Calculations on C15 LuNi$_{2}$ with r²SCAN yield a volume of 14.3 Å³ per atom. When it is measured, the volume is 14.69 Å³/atom (diffraction).
With r²SCAN, we obtain for ZnMnTi₂O₆ [R3, #146] a volume of 10.5 Å³ per atom.